Calculations on 1T-TiTe2 [P-3m1] with GGA-PBEsol yield a density of states within about 0.2 eV of the Fermi energy of 0.484 states/eV per atom and a Fermi-surface average of v_F of 4.584 10⁵ m/s.
Calculations on Si5Ge7 [Cm] with MACE-MPA-0 (machine-learned potential) yield a mean atomic volume of 22.1 Å^3/atom.
Calculations on WC-type molybdenum mononitride with GGA-PBE yield a density of states within about 0.2 eV of the Fermi energy of 0.534 states/eV per atom and a Fermi-surface average of v_F of 6.374 10⁵ m/s.
Calculations on KNbO3 (potassium niobium oxide) [Amm2] (-1% uniaxial deformation along [100]) with GGA-PBE (remark: without LO-TO splitting) yield a maximum zone-center phonon frequency (no LO-TO splitting) of 619 cm-1. In the lab, unstrained KNbO3 (orthorhombic perovskite, Amm2) shows a highest zone-centre phonon of 602 cm⁻¹ (ceramic, 300 K, Raman scattering).